Simulation summary

Within PBEsol, Na$_2$TaNbO$_6$ in R3 is found to have a computed band gap of 2.6 eV.
Measurements on GaSb (P63mc) find a band gap of 0.84 eV (nanostructure, monochromated valence EELS onset). wurtzite GaSb in P6$_3$mc was studied in HSE06, where its computed band gap equals 0.6 eV.
SnPbGe$_2$P$_2$As$_2$ in Cm (superlattice with a 1 + 1 repeat) was studied in PBE, where its computed band gap equals 0.0 eV.
SnHfO$_4$ in Cmmm was studied in HSE06@PBE, where its computed band gap equals 3.9 eV.
A 2D slab of GeSb$_2$Se$_4$ was studied in LDA, where its computed band gap equals 0.0 eV.
Experimentally, Ge2SSe (alloy, Pnma) has a band gap of 1.38 eV (polarised absorption and photoreflectance). Ge2SSe in Cm was studied in GW (G₀W₀@PBE) (remark: doubtful: the step to a band edge, which was taken from another method's bands, may not hold here), where its computed band gap equals 0.2 eV.
Within LDA, a sheet of SnSTe (two layers, turned 180°, Te over S) is found to have a computed band gap of 0.0 eV.
A 2D slab of PtSe$_2$ was studied in HSE06, where its computed band gap equals 1.9 eV.